DFT results

1. Al4MnCu [P4/mmm]: GGA-PBEsol mass per unit volume 4.648 g/cc, average nearest-neighbor distance 2.550 angstrom, lattice constant a 3.156 angstrom, unit-cell parameter c 8.121 angstrom, mean first-shell distance at the Al site 2.772 angstrom
2. V2Pt3 [No. 71], at 6 GPa: GGA-PBEsol density of states N(E) averaged over approximately EF ± 0.2 eV 0.794 states/eV per atom
3. Be4CdS5 [No. 156]: r²SCAN hole effective mass (harmonic mean over directions) 0.759 mₑ
4. YCu4Al2 [I4/mmm], -3.6% biaxial strain in the (001) plane: r²SCAN density of states N(E) averaged over approximately EF ± 0.2 eV 0.358 states/eV per atom, E_strain 38.98 meV atom⁻¹, mean in-plane normal stress in the tension-positive convention -12.34 GPa
5. Mg4RhNi2Ag [R-3m]: r²SCAN enthalpy of formation -0.21 eV/atom
6. Sc3Cu4 [No. 139], -1.6% biaxial strain in the (001) plane: r²SCAN lattice constant a 3.240 angstrom, unit-cell parameter c 21.41 angstrom, mass per unit volume 5.750 g/cc, average nearest-neighbor distance 2.656 angstrom, distance from scandium to the closest atom in its first coordination shell 2.715 angstrom, maximum first-shell Sc–neighbour separation r_max 2.749 angstrom
7. In2AlGa5P6As2 [No. 6]: r²SCAN enthalpy of formation -0.46 eV/atom
8. PbZn2SnSe4 [No. 47]: r²SCAN mass per unit volume 6.740 g/cc, average nearest-neighbor distance 2.855 angstrom, lattice constant a 4.065 angstrom, b-axis length 5.739 angstrom, unit-cell parameter c 8.157 angstrom, average distance from the Se site to its 6 nearest neighbors 2.876 angstrom
9. Mg3MoN4 [Pmn21]: DSH computed VBM–CBM gap 5.07 eV
10. FeAlGe [No. 131]: GGA-PBEsol density of states N(E) averaged over approximately EF ± 0.2 eV 0.628 states/eV per atom, Hill shear modulus 85.95 GPa, polycrystalline Young's modulus (Hill) 216.0 GPa, relative energy vs. the P4/nmm polymorph 79.20 meV atom⁻¹, VRH Poisson's ratio 0.257, polycrystalline longitudinal sound velocity 6.616 km/s
11. MgInAlTe4 [No. 82]: GGA-PBEsol hole effective mass (harmonic mean over directions) 0.275 mₑ, Hill shear modulus 15.04 GPa, polycrystalline Young's modulus (Hill) 38.16 GPa, c11 38.68 GPa, c12 20.85 GPa
12. POF [No. 4], +1.2% uniaxial strain along [001]: HSE06+BSE binding energy of the lowest zero-momentum exciton 1.627 eV, lowest bright exciton energy 4.024 eV, n_BSE(589 nm) 1.802
13. A-type Ce2O3, -4.5% biaxial strain in the (11-20) plane: GGA-PBEsol (remark: doubtful) density of states N(E) averaged over approximately EF ± 0.2 eV 1.607 states/eV per atom
14. L21 NbCo2Al, -1% uniaxial strain along [001]: LDA+SOC density of states N(E) averaged over approximately EF ± 0.2 eV 0.770 states/eV per atom, largest on-site spin moment 0.815 μB, max. abs. orbital moment on a single atom 0.031 μB [observed: unstrained NbCo2Al (Fm-3m): ordered moment = 0.67 μB (for Co)]
15. In2Ga3P4Sb [No. 8], on the lattice of In2Al3P4Sb: HSE computed minimum direct band gap 1.400 eV
16. FeNi4Cu2 [C2/m]: PBEsol+SOC density of states N(E) averaged over approximately EF ± 0.2 eV 0.981 states/eV per atom, largest on-site spin moment 2.685 μB, max. abs. orbital moment on a single atom 0.045 μB